| crystal | symmetry | case | functional | remark | computed bandgap energy [eV] | lab value |
|---|---|---|---|---|---|---|
| Cu4SiGeTe6 | Cm | ε_biax = -2.4% in the (100) plane | AM05 | - | 0.00 | - |
| D019 Fe3Ge | P6_3/mmc | - | HSE06 hybrid DFT | - | 0.00 | - |
| SnPt2Pu2 | P4/mbm | - | HSE06 hybrid DFT | - | 0.00 | - |
| GaAlCd2Ti2Hf2 | Pmm2 | constrained to the Hf2Ti2In2AlGa lattice | r2SCAN+SOC | - | 0.00 | - |
| platinum monogermanide (PtGe) | P6_3/mmc | constrained to the ZrGe lattice | HSE06 hybrid DFT | - | 0.00 | unstrained PtGe (Pnma): band gap = 0 eV (a metal, no gap) |
| titanium orthosilicate (TiSiO4) | Cmmm | - | DFT-LDA | - | 1.06 | - |
| WCr3 | Immm | - | DFT (PBEsol) | - | 0.00 | - |
| C7H8N4Te | P2_1 | ε_biax = -1% in the (010) plane | HISS | - | 2.67 | - |
| Ta5Ag3 | C2/m | on the lattice of Mo5Ag3 | LAK | - | 0.00 | - |
| niobium digermanide (NbGe2) | I4/mmm | +1.5% biaxial (001) strain at constant perpendicular cell length | r2SCAN meta-GGA | - | 0.00 | unstrained NbGe2 (phase not stated): band gap = 0 eV (metallic, no gap) |
| HgP2 | P6_3/mmc | - | DFT-LDA | doubtful: the gap is so narrow that the bands may be crossed or inverted | 0.02 | - |
| Al2AgPd6 | Fmmm | constrained to the Pd6CuAl2 lattice | HSE06 hybrid DFT | - | 0.00 | - |
| MnMg2IBr5 | Cm | non-spin-polarized | rVV10 | - | 0.00 | - |
| Ir2CrMn | P2/m | - | LDA (VWN) | - | 0.00 | - |
| CdI2-type vanadium ditelluride | - | +0.5% axial strain in the [0001] direction | rev-vdW-DF2 | - | 0.00 | - |
| ordered InP0.5As0.5 | Pm | ε_biax = +1% in the (100) plane | HSE06 hybrid DFT | - | 0.77 | - |
| MgLaNi2As2 | P-3m1 | - | DFT (PBEsol) | - | 0.00 | - |
| NiMo4Ru | P3m1 | under 7.5 GPa pressure | r2SCAN meta-GGA | - | 0.00 | - |
| potassium hexafluorozirconate (K2ZrF6) | P-62m | constrained to the K2UF6 lattice | PBEsol+SOC | - | 6.34 | - |
| Sn4InCo2Au | P-3m1 | - | HSE06 hybrid DFT | - | 0.00 | - |
| Mg2Cd2ZnSe5 | Imm2 | - | HSE06 hybrid DFT | - | 2.43 | - |
| ScNaV2O7 | C2 | - | r2SCAN meta-GGA | - | 3.49 | - |
| PbCdNaSb | F-43m | - | HSE06 hybrid DFT | - | 0.00 | - |
| TiZr3S4Se4 | P3m1 | -0.5% uniaxial strain along [1-100] | HSE06+D3 | - | 0.86 | - |
| Hf2SSeTe2 | Pmm2 | under 2 GPa pressure | HSEsol | - | 0.00 | - |
| TiTa3Si2C6 | P3m1 | - | HSEsol | - | 0.00 | - |
| Cu3Ti2 | P4/nmm | ε_biax = +3.6% in the (001) plane | HSE06 hybrid DFT | - | 0.00 | - |
| Pd3CuIn2 | P3m1 | - | HISS | - | 0.00 | - |
| ZnTi4SiC2 | P-6m2 | - | HISS | - | 0.00 | - |
| ordered In0.25Al0.75Te | P6_3mc | - | PBEsol+D3 | - | 0.77 | - |
| NbYN2 | P6_3/mmc | - | r2SCAN meta-GGA | doubtful: the gap is so narrow that the bands may be crossed or inverted | 0.08 | - |
| Cd4HfSc3 | P4/mmm | - | HSE06 hybrid DFT | - | 0.00 | - |